DFT results

crystal; symmetry; system; theory; calculated VBM–CBM gap [eV]; lab value
trigonal RbSnInCl6; No. 149; -; DFT-HSE06; 3.83; -
monoclinic IrBi2; No. 12; (001) slab, 11.7 Å thick film; DFT-r2SCAN; 0.00; bulk IrBi2 (monoclinic, P21/c): band gap 0 eV (a metal, no gap)
tetragonal Fe4Co3Pd; No. 139; (100) slab, 3.8 Å thick film; DFT-r2SCAN; 0.00; -
SrNi4Sn2; -; (101) surface slab, ~8 Å thick; HISS; 0.00; -
V2ZnN; P63/mmc; (10-10) surface, 9.9 Å film; DFT-HSE06; 0.00; -
Fe2Ge; -; (10-10) surface slab, thickness ≈ 11 Å, Co substituted for the outermost Fe; DFT-HSE06; 0.00; -
rhombohedral IrRu3O8; No. 148; -; v2-sregTM; 0.00; -
tetragonal Zr4CoNi; No. 97; -; DFT (LDA); 0.00; -
pyroxene-type BiGaO3; -; (001) slab, 9.9 Å thick film; DFT-r2SCAN; 2.19; -
Au2AgInSb; P3m1; (11-20) surface, 8.6 Å film; DFT-HSE06; 0.00; -
orthorhombic YGa; No. 63; -; DFT-PBEsol; 0.00; -
monoclinic PbGe2Br6; No. 12; two-dimensional (2D) nanosheet, 1-layer slab; r2SCAN+rVV10; 2.70; -
rhombohedral Au2AgZn; No. 166; (11-20) slab, 4.3 Å thick film; DFT-HSE06; 0.00; -
tetragonal MnPt4Ni5; No. 83; -; DFT-r2SCAN; 0.00; -
rhombohedral NbSe2H; No. 160; -; GW (G0W0@r2SCAN); 2.15; -
orthorhombic ordered Cd0.8Hg0.2S0.8Te0.2; No. 44; (100) slab, 8.5 Å thick film; HSEsol; 1.59; -
monoclinic Y2LuScO6; No. 14; (001) slab, 8.6 Å thick film; HSE03; 4.06; -
monoclinic ordered Na0.875Li0.125O; No. 12; -; DFT-HSE06; 4.02; -
Ti3MoRh2; P-3m1; (10-10) surface, 3.8 Å film; DFT-HSE06; 0.00; -
Zr2V3Pt; P63/mmc; (10-10) surface, 4.4 Å film; DFT-HSE06; 0.00; -
monoclinic Ta2TiPt2Se10; No. 8; two-dimensional (2D) nanosheet, 2 layers thick; rVV10; 0.00; -
rhombohedral MgGa2Te4; No. 166; two-dimensional (2D) nanosheet, 2 layers thick; DFT (LDA); 0.00; -
Ti3WRu2; P4/mmm; (110) surface, 8.7 Å film; MS0; 0.00; -
InSb2S4Cl; C2/m; -; rev-vdW-DF2; 1.42; band gap 1.8 eV (UV-vis diffuse reflectance)